Computed values

Crystal & Symmetry & System & Method & Result & experiment \\
\hline
CaMgZn$_2$Se$_4$ & Pm & - & HSE06 & density 4.000 g/cm³; mean distance to the nearest neighbour 2.520 Å & - \\
MgTe2 & R-3m & - & r2SCAN & density 4.697 g/cm³; mean distance to the nearest neighbour 2.840 Å; lattice constant a 4.531 Å; lattice constant c 16.67 Å; mean distance from the Te site to its first shell of neighbours 2.779 Å & - \\
InAl$_7$As$_7$Bi & Cm & - & HSE06 & density 4.403 g/cm³; mean distance to the nearest neighbour 2.479 Å; lattice constant a 13.56 Å; lattice constant b 4.106 Å; lattice constant c 14.26 Å; β of the conventional cell 100.0 ° & - \\
CdBe$_2$HgS$_4$ & I$\bar{4}$2m & - & HSE06 & density 4.926 g/cm³; mean distance to the nearest neighbour 2.249 Å; lattice constant a 5.243 Å; lattice constant c 11.27 Å; mean distance from the S site to its 4 nearest neighbours 2.340 Å & - \\
Ti$_3$Mo & Cmcm & - & r2SCAN & density 6.041 g/cm³; mean distance to the nearest neighbour 2.695 Å; lattice constant a 6.630 Å; lattice constant b 9.053 Å; lattice constant c 4.388 Å; shortest distance from Mo to another atom 2.657 Å & - \\
C$_2$H$_4$As$_4$ & Cc & - & rVV10 & density 3.392 g/cm³; mean distance to the nearest neighbour 1.567 Å; lattice constant a 6.251 Å; lattice constant b 15.11 Å; lattice constant c 6.842 Å; β of the conventional cell 96.76 ° & - \\
trigonal NbReSTe3 & #156 & - & r2SCAN+rVV10 & density 7.977 g/cm³; mean distance to the nearest neighbour 2.645 Å; lattice constant a 3.533 Å; lattice constant c 13.36 Å; mean distance from the Re site to its 6 nearest neighbours 2.702 Å & - \\
BaNbS3 & Pm-3m & - & r2SCAN & density 4.673 g/cm³; mean distance to the nearest neighbour 2.641 Å; lattice constant a 4.877 Å; mean distance from the Ba site to its 12 nearest neighbours 3.449 Å & - \\
MnFe$_4$PdCo$_2$ & Pmmm & - & PBEsol & density 8.962 g/cm³; mean distance to the nearest neighbour 2.435 Å; lattice constant a 2.822 Å; lattice constant b 5.729 Å; lattice constant c 5.759 Å; mean distance from the Co site to its 12 nearest neighbours 2.571 Å & - \\
PdWS2Se2 & C2/m & - & r2SCAN+rVV10 & density 7.118 g/cm³; mean distance to the nearest neighbour 2.447 Å; lattice constant a 12.72 Å; lattice constant b 3.393 Å; lattice constant c 6.300 Å; β of the conventional cell 118.5 ° & - \\
Cu$_6$NAsBi$_2$ & Fm$\bar{3}$m & - & r2SCAN & density 8.940 g/cm³; mean distance to the nearest neighbour 2.224 Å; lattice constant a 8.706 Å; mean distance from the Cu site to its first shell of neighbours 1.952 Å & - \\
Ag$_2$Cu$_4$Pt & Imm2 & - & r2SCAN & density 11.44 g/cm³; mean distance to the nearest neighbour 2.578 Å; lattice constant a 2.762 Å; lattice constant b 3.602 Å; mean distance from the Pt site to its 12 nearest neighbours 2.733 Å & - \\
chromium trihydride & Pm$\bar{3}$m & - & r2SCAN & density 4.282 g/cm³; mean distance to the nearest neighbour 1.961 Å; lattice constant a 2.774 Å; mean distance from the Cr site to its 12 nearest neighbours 1.961 Å & - \\
YPt$_3$B$_2$ & P6/mmm & - & r2SCAN & density 13.69 g/cm³; mean distance to the nearest neighbour 2.424 Å; lattice constant a 5.407 Å; lattice constant c 3.335 Å; mean distance from the Pt site to its 4 nearest neighbours 2.284 Å & - \\
La$_3$CoGa$_5$ & P$\bar{6}$2m & - & r2SCAN & density 6.945 g/cm³; mean distance to the nearest neighbour 2.782 Å; lattice constant a 7.129 Å; lattice constant c 4.478 Å; mean distance from the Co site to its 9 nearest neighbours 2.762 Å & - \\
diiron nitride & P$\bar{3}$m1 & - & PBEsol & density 7.552 g/cm³; mean distance to the nearest neighbour 1.907 Å; lattice constant a 2.779 Å; lattice constant c 4.132 Å; shortest distance from Fe to another atom 1.907 Å & c = 4.41 Å (electron diffraction); Fe2N (phase not stated): density 7.08 g/cm³ (X-ray density) \\
Nb$_4$Ru$_2$Mo$_3$ & P$\bar{3}$m1 & - & r2SCAN & density 9.823 g/cm³; mean distance to the nearest neighbour 2.744 Å; lattice constant a 4.500 Å; lattice constant c 8.307 Å; mean distance from the Ru site to its 8 nearest neighbours 2.754 Å & - \\
PbMoSe$_4$ & P$\bar{1}$ & - & PBEsol & density 6.859 g/cm³; mean distance to the nearest neighbour 2.518 Å; lattice constant a 6.466 Å; lattice constant b 6.815 Å; lattice constant c 7.662 Å; mean distance from the Pb site to its 6 nearest neighbours 3.066 Å & - \\
Hf$_2$MnPt$_9$ & P4/mmm & - & r2SCAN & density 19.07 g/cm³; mean distance to the nearest neighbour 2.796 Å; lattice constant a 3.983 Å; lattice constant c 11.90 Å; mean distance from the Hf site to its 12 nearest neighbours 2.820 Å & - \\
ordered Cd$_{0.75}$Hg$_{0.25}$Se & R3m & - & HSE06 & density 6.079 g/cm³; mean distance to the nearest neighbour 2.664 Å; lattice constant a 4.354 Å; lattice constant c 42.63 Å; mean distance from the Se site to its 4 nearest neighbours 2.665 Å & - \\
Ta3Os & Pm-3n & +0.75% uniaxial strain along [110] & r2SCAN & density 17.85 g/cm³; mean distance to the nearest neighbour 2.646 Å; shortest distance from Ta to its first shell of neighbours 2.569 Å; longest distance from Ta to its first shell of neighbours 3.163 Å; mean transverse strain -0.244 % & - \\
Cd$_3$Ga$_3$Si$_2$SbO$_{14}$ & P321 & - & r2SCAN & density 5.652 g/cm³; mean distance to the nearest neighbour 1.813 Å; lattice constant a 8.057 Å; lattice constant c 4.955 Å; mean distance from the Cd site to its 8 nearest neighbours 2.547 Å & - \\
arsenic monosulfide & Cmc2$_1$ & pressurized to 4.5 GPa & r2SCAN+D3(BJ) & density 4.741 g/cm³; mean distance to the nearest neighbour 2.348 Å; shortest distance from As to another atom 2.322 Å & AsS (realgar, P21/c) at ambient pressure: density 3.48 g/cm³ (mineral specific gravity) \\
Cu$_4$CdHgSn$_2$Se$_4$Te$_4$ & Amm2 & - & r2SCAN & density 6.173 g/cm³; mean distance to the nearest neighbour 2.531 Å; lattice constant a 8.602 Å; lattice constant b 8.568 Å; lattice constant c 11.90 Å; mean distance from the Cd site to its 4 nearest neighbours 2.758 Å & - \\